First-principles data

With DFT-LDA, we obtain for As_Se (next to 6 Pb) in Pb3Sn2S3Se2 (Cm, monoclinic) (sublattice concentration 1/6) (remark: doubtful: it includes the strain energy of another functional's geometry) a substitution energy of 1.59 eV.
With LDA (VWN), we obtain for a film with its surfaces parallel to the (110) planes of MgYPt2 (thickness ~7 Å, In replacing the outermost Mg atoms) a calculated band gap of 0.00 eV.
Experimentally, bulk PtBiSe (pyrite type) has a band gap of 0 eV (a metal, no gap). Calculations on the (001) surface plane of PtBiSe (P213, cubic) (film 12.9 angstroms in thickness) with MS-PBEl yield a calculated band gap of 0.00 eV.
Calculations on the (100) surface plane of BaPd2Al (Pmmn, orthorhombic) (film 6.5 angstroms in thickness) with MS-PBEl yield a work function of 3.07 eV.
With GGA-PBEsol, we obtain for MgBeHg4S6 (Cm) a shear modulus (Hill average) of 20.17 GPa, a Young's modulus (Hill average) of 54.71 GPa, a highest zone-centre vibration of the computed cell of 512.9 cm⁻¹, an energy of mixing from MgHg2S3 and BeHg2S3 in the Cmc21 structure of 7.917 meV/atom, a Poisson's ratio (Hill average) of 0.356 and a longitudinal speed of sound in a polycrystal of 3.783 km/s.
With LC-ωPBE, we obtain for vanadium on the lead site in calcium hexafluoroplumbate(IV) (Fm-3m, cubic) (sublattice concentration 1/4) a net spin moment of the cell of 1 μB and a largest spin moment on one atom of 1.029 μB.
With HSE06 hybrid DFT, we obtain for Si substituting for P in BaYP2O8 (P-3m1) (1 in 6) a density of states within about 0.4 eV of the Fermi level of 0.563 states/eV per atom.
With r2SCANh, we obtain for Re_Ru in double perovskite NaLa2RuO6 (sublattice concentration 1/4) (remark: not the ground state) a calculated gap between filled and empty levels of 0.843 eV, a net spin moment of the cell of 7 μB and a largest spin moment on one atom of 1.825 μB.
With PET-OMat-S (machine-learned potential), we obtain for Ta2WB2 (P4/mbm) a formation energy of -0.66 eV per atom.
Calculations on the (010) surface plane of Y3RhPd2InSn2 (Amm2, orthorhombic) (film 19.9 angstroms in thickness) with r2SCAN meta-GGA yield a mean distance to the nearest neighbour of 2.837 Å, a distance between the film's outermost nuclei of 18.26 Å and a shortest distance between two atoms of 2.712 Å.
With PET-OMat-S (machine-learned potential), we obtain for thortveitite-type cobalt(II) pyroarsenate a lowest optical phonon at the zone centre (negative if imaginary) of -86.26 cm⁻¹.
Calculations on neutral V_Zn (site 1 of 2) in Cd3Hg3Zn2Se8 (Cmm2, orthorhombic) (supercell size: 32 atoms) with HSE06 hybrid DFT yield a calculated widest gap near the Fermi level of 1.072 eV and a calculated gap between filled and empty levels of 0.000 eV.
Calculations on neutral V_H in NaCaIrH6 (F-43m, cubic) (supercell size: 72 atoms) with GGA-PBEsol yield a net spin moment of the cell of 1 μB and a largest spin moment on one atom of 0.115 μB.
Calculations on Sc_Mo (site 1 of 2) in TiMo2VS8 (P3m1, trigonal) (sublattice concentration 1/6) with v2-sregTM yield a density of states within about 0.4 eV of the Fermi level of 0.338 states/eV per atom, a spin polarisation near the Fermi level of -12.58 %, a net spin moment of the cell of 2.673 μB and a largest spin moment on one atom of 0.893 μB.
Calculations on the (010) surface plane of Cu3BiS4 (Pmn21, orthorhombic) (film 13.0 angstroms in thickness) with r2SCAN meta-GGA yield a work function of 4.85 eV.
With HSE03, we obtain for the (001) surface of AgBO2 (C2/c) (11.4 Å film) an electron affinity of 4.02 eV.
Calculations on Ru_Al (site 1 of 2) in D022 tantalum trialuminide (I4/mmm, tetragonal) (sublattice concentration 1/27) with SCAN yield a density of states within about 0.4 eV of the Fermi level of 0.316 states/eV per atom.
With HSE06 hybrid DFT, we obtain for the (001) surface of α-cristobalite SiO2 (P41212) (10.6 Å film) a mean distance to the nearest neighbour of 1.583 Å, a distance between the film's outermost nuclei of 9.757 Å and a shortest distance between two atoms of 1.509 Å.
Calculations on the (100) surface plane of MnFeAl2 (I-4m2, tetragonal) (film 3.6 angstroms in thickness) with GGA-PBEsol yield a net magnetic moment of 0.84 μB per atom.
Calculations on CsCrSe2 (R-3m) with DSH yield a calculated widest gap near the Fermi level of 2.090 eV, a calculated gap between filled and empty levels of 2.090 eV and a largest spin moment on one atom of 3.310 μB.
Calculations on the (100) surface of SrScAs (P4/nmm) (10.6 Å film) with GGA-PBEsol yield a work function of 3.21 eV.
Experimentally, NiC2N2S2 (C2/m) has a bulk modulus of 17 GPa (295 K, synchrotron powder XRD to 4 kbar). Calculations on NiC2N2S2 (C2/m, monoclinic) with r2SCAN+rVV10 yield a bulk modulus of 31 GPa.
With GGA-PBEsol, we obtain for the (110) surface plane of Rb2OsF6 (Fm-3m, cubic) (film 12.2 angstroms in thickness) a work function of 4.29 eV.
Calculations on SrLaAg2Ge2 (P-3m1, trigonal) with GGA-PBEsol (remark: without LO-TO splitting) yield a highest zone-center phonon frequency of 184 cm⁻¹.